DFT results

Within PET-OMat-S (machine-learned potential), lutetium tantalum oxide (LuTaO4) (#88) (remark: without LO-TO splitting) is found to have a top zone-centre optical mode of 790 1/cm.
Within MACE-MPA-0 (machine-learned potential), As2Mg4PRb (#123) (remark: without LO-TO splitting) is found to have a top zone-centre optical mode of 283 1/cm.
Within rVV10, C9H4IN3S2 (P21/c) (remark: doubtful: it relaxed to a cell whose proportions differ from the given one's by over 8%; without LO-TO splitting) is found to have a top zone-centre optical mode of 3147 1/cm.
Within HSE06 hybrid DFT, TaNi7 intermetallic (#187) (remark: doubtful: a missing or small moment may come from starting with too little spin, or none; without LO-TO splitting) is found to have a top zone-centre optical mode of 291 1/cm.
HfPtSSe3 (Cm) was studied in PET-OMAD-S+D3(BJ) (machine-learned potential) (remark: without LO-TO splitting), where its top zone-centre optical mode equals 341 1/cm.
BaMnAlIn2 intermetallic (#123) was studied in r2SCAN meta-GGA (remark: without LO-TO splitting), where its top zone-centre optical mode equals 377 1/cm.
Within SevenNet-0 (machine-learned potential), MnPt6In intermetallic (#123) (remark: without LO-TO splitting) is found to have a top zone-centre optical mode of 170 1/cm.
Within PET-OMat-S (machine-learned potential), chromium tin oxide (CrSn2O6) (#136) (remark: without LO-TO splitting) is found to have a top zone-centre optical mode of 715 1/cm.
CO2 (#167) was studied in BLYP+D3 (remark: without LO-TO splitting), where its top zone-centre optical mode equals 2291 1/cm. Experimentally, CO2 (alpha-CO2 (cubic), Pa-3) has a highest zone-centre phonon of 2344 cm⁻¹ (film, 65 K, infrared transmission spectroscopy).
Within SevenNet-l3i5 (machine-learned potential), Cd4SeTe4Zn (#160) (remark: without LO-TO splitting) is found to have a top zone-centre optical mode of 170 1/cm.
MnCoCd2 intermetallic (#123) was studied in HSE06 hybrid DFT (remark: doubtful; without LO-TO splitting), where its top zone-centre optical mode equals 198 1/cm.
copper indium germanide (Cu9In2Ge) (#123) was studied in GGA-PBEsol (remark: without LO-TO splitting), where its top zone-centre optical mode equals 220 1/cm.